CaB2O4 (Pbcn)
functional: r2SCAN+rVV10
formation energy from the elements: -2.9 eV atom⁻¹
experiment: formation enthalpy -3.0071 eV/atom (298 K)

LaAl (Cmcm)
functional: r2SCAN+rVV10
volume per atom: 26 Å³/atom

zinc-blende GaN (F-43m)
functional: Boltzmann equation in r2SCAN
wave-like tunneling fraction of the lattice thermal conductivity at 300 K from the Boltzmann transport equation with r2SCAN: 1.00 %
κL anisotropy (max/min) at 300 K from the r²SCAN phonon BTE: 1.00
smallest eigenvalue of the κL tensor at 300 K (r2SCAN-BTE): 224.11 W/(m K)
average phonon broadening relative to mode frequency at 300 K from the BTE with the r2SCAN functional: 0.20 %
Tr(κL)/3 (r2SCAN, T = 300 K): 224.0 W/(m K)
experiment: GaN (P63mc): thermal conductivity 210 W/(m K) (300 K)

La2SeCl2 (R-3m), (0001) surface
functional: r2SCAN+D4
vacuum work function: 3.8 eV

CoNb3S6 (P6_322), (0001) face
functional: r2SCAN
vacuum work function: 4.7 eV

rhombohedral K2Sn2O3 (R-3m)
functional: r2SCAN
formation energy from the elements: -1.6 eV atom⁻¹

Sc3Ga3Al (Cmcm)
functional: r2SCAN
volume per atom: 19 Å³/atom

InGaAsP (R3m)
functional: r2SCAN
compression modulus: 68 GPa

LiZr3In4 (P4/mmm)
functional: PBEsol
magnetic moment: 0.0 μB per atom

MgGaVO4 (P4_122)
functional: r2SCAN+U
site magnetic moment (max.): 1.51 μ_B
net magnetization: 0.00 T
FM stabilisation energy against the most favourable competing order: -53 meV per magnetic atom

LaPd2Al3 (P6/mmm)
functional: r2SCAN
formation energy from the elements: -0.9 eV atom⁻¹

CuMnVO4 (Cmcm)
functional: r2SCAN+U
volume per atom: 12 Å³/atom
experiment: volume 11.67 Å³/atom (293 K, diffraction)

chalcopyrite CdSiSb2
functional: r2SCAN
r2SCAN electronic dielectric constant: 14.59

Na2AgP (Cmcm)
functional: HSE06
calculated minimum direct band gap: 1.32 eV

Y3Ag3Al8 (Immm)
functional: r2SCAN
calculated energy band gap: 0.0 eV

AuSb (P63/mmc)
functional: r2SCAN
magnetic moment: 0.0 μB per atom

Cu3TiTe4 (P-43m), (111) surface
functional: PBEsol
surface energy γ: 0.5 J m-2

Zr3NbC4 (R-3m)
functional: r2SCAN
compression modulus: 250 GPa

ZrSnO4 (P2/c)
functional: r2SCAN+rVV10
formation energy from the elements: -2.8 eV atom⁻¹

Sr4Al6O12Te sodalite, temperature: 300
functional: PBEsol
lattice thermal conductivity along the most conductive direction at 300 K from the Boltzmann transport equation with PBEsol: 1.42 W/(m K)
directionally averaged isotopically pure lattice thermal conductivity κ_lat at 300 K from the Boltzmann transport equation with the PBEsol functional: 1.43 W/(m K)
PBEsol-BTE ratio of four-phonon to total scattering for heat-transporting modes at T = 300 K: 19.8 %
phonon mean free path at 50% cumulative lattice thermal conductivity at 300 K (BTE, PBEsol): 2.0 nm
lattice thermal conductivity along the a axis at 300 K from the Boltzmann transport equation with the PBEsol functional: 1.42 W/(m K)
lattice thermal conductivity along the b axis at 300 K from the Boltzmann transport equation with PBEsol: 1.42 W/(m K)

VO (vanadium(II) oxide) (Pmmn), temperature: 300, mass of: O, mass: 51.0
functional: Boltzmann equation in r2SCAN+U, with O's mass set to 51
remark: without scattering by spins
directionally averaged κL at 300 K from the r2SCAN+U phonon BTE with one element's mass altered: 68.81 W/(m K)
lattice thermal conductivity along the most conductive direction at 300 K from the Boltzmann transport equation (r2SCAN+U, atomic mass of one element changed): 82.19 W/(m K)
κ_lat along the lowest-conductivity axis (T = 300 K, BTE, r²SCAN+U, mass of one atomic species changed): 61.30 W/(m K)
lattice thermal conductivity anisotropy ratio κ_max/κ_min at 300 K (BTE, r2SCAN+U, one element's mass changed): 1.34
average κL without isotope scattering at 300 K (r2SCAN+U BTE, one element's mass changed): 69.41 W/(m K)
κL along a at 300 K (r2SCAN+U BTE, one element's mass changed): 82.19 W/(m K)

HfTa3N6 (P2_1/m)
functional: r2SCAN
magnetic moment: 0.0 μB per atom

HfMn2 (P6_3/mmc)
functional: r2SCAN+DMFT at 600 K with a fixed double counting, paramagnetic, with an assumed rate for phonons
dc resistivity ρ at T = 600 K (DMFT): 110 μΩ·cm

Sr2CoO3 (Immm)
functional: r2SCAN+U+rVV10
remark: without LO-TO splitting
highest Γ-point phonon frequency: 548 1/cm

Ta4Nb2C5 (C2/m)
functional: r2SCAN
intrinsic resistivity at 300 K: 34 μΩ·cm

Cd4OS3 (Pmn2_1)
functional: r2SCAN
r2SCAN-BTE phonon thermal conductivity at 300 K, maximised over all directions: 5.90 W/(m K)

ScTi (P-6m2)
functional: r2SCAN
volume per atom: 21 Å³/atom

AgCuZnSiTe4 (I-4)
functional: r2SCAN
lattice thermal conductivity κa at 300 K from r2SCAN BTE calculations: 3.01 W/(m K)
lattice thermal conductivity along the b axis at 300 K (BTE, r2SCAN): 3.01 W/(m K)
κph ∥ c (300 K, BTE, r2SCAN): 2.46 W/(m K)
cutoff MFP giving half of the total lattice thermal conductivity at 300 K by the BTE with the r2SCAN meta-GGA: 79.9 nm
average LTC at 300 K excluding isotope scattering, from r2SCAN Boltzmann transport calculations: 2.87 W/(m K)
four-phonon contribution to the total scattering rate of heat-carrying phonons at 300 K (BTE, r2SCAN): 16.0 %

Ca2ZnTe2S (Cmc2_1)
functional: r2SCAN, from the elastic constants
polycrystalline longitudinal sound velocity: 4.05 km s⁻¹
S-wave velocity VS of the polycrystalline aggregate: 2.39 km s⁻¹
Debye temperature θD calculated from elastic constants: 255 K

hcp scandium
functional: rev-vdW-DF2
magnetic moment: 0.0 μB per atom

FeCo3Al2 (P4/mmm), (103) face
functional: r2SCAN
surface energy γ: 2.5 J m-2

TaSe (R-3m)
functional: r2SCAN+rVV10
compression modulus: 59 GPa